Calculated properties

Compound  Symmetry  System  Method  Remark  Static permittivity  experiment
willemite-II silicon nitride  -  +2% isotropic strain within the (001) plane  PBEsol  -  9.6  unstrained Si3N4 (amorphous): static permittivity = 7 (low-frequency)
aluminum nitride  -  -2.25% uniaxial deformation along [11-20]  PBE  -  8.6  unstrained AlN (P63mc): static permittivity = 8.8 (at 10 GHz)
Sc2InN3  Immm  -  r2SCAN  -  41.2  -
GeZrO4  Cmmm  -  LDA  -  21.6  -
bismuth thiophosphate  #82  -  LDA  doubtful  46.4  -
beryllium chloride  #164  -  PBE+D3(BJ)  -  36.2  -
GaAl2SbAs2  #119  external pressure of 2 GPa  PBE  doubtful  14.0  -
KLiSe  P4/nmm  +1.6% uniaxial strain along [100]  PBEsol  -  8.5  -
SnSi2O6  #15  +1% isotropic strain within the (100) plane  PBEsol  -  7.1  -
CaSnO2  #99  -  PBE+D3(BJ)  -  13.9  -
ScAl2N3  Immm  on the lattice of GaAl2N3  PBEsol  -  25.0  -
AgYO2  #194  -0.5% isotropic strain within the (11-20) plane  PBEsol  -  10.5  -
ScGaAl2N4  #8  +1.6% isotropic strain within the (010) plane  PBE  -  11.1  -
TiSiC2  #186  +1.5% uniaxial deformation along [0001]  PBE  doubtful  19.8  -
ordered Sc0.5In0.5N  #156  +2.4% isotropic strain within the (0001) plane  PBE  doubtful  14.5  -
ScGaAl2O6  #164  -  PBE  -  15.3  -
WSSe  #187  -  PBE+D3(BJ)  doubtful  12.7  -
HfZrO4  Cmmm  -  PBE  -  33.9  Hf0.5Zr0.5O2 (alloy, Pca21): static permittivity = 36 (10 nm film, 1 kHz, zero bias, oxygen-rich (10 s ozone dose), ferroelectric, small-signal capacitance)
SnSiO4  Cmmm  +4.5% shear strain between [001] and [010]  r2SCAN  -  12.9  -
normal spinel magnesium orthostannate  #227  external pressure of 2.5 GPa  PBEsol  -  9.6  Mg2SnO4 (alloy, Fd-3m) at ambient pressure: static permittivity = 7.6 (microwave cavity)
rock-salt sodium hydride  -  -0.5% isotropic strain within the (001) plane  PBEsol  -  9.5  -
ordered Mg0.75Zn0.25O  #123  -1.2% uniaxial deformation along [001]  PBE  -  13.6  -
SbNbO4  #14  P-1 symmetry prior to optimization  r2SCAN  -  29.5  -
zinc oxide  #216  -  PBE  doubtful  11.6  ZnO (P63mc): static permittivity = 8.8 (longitudinal-mode transducer)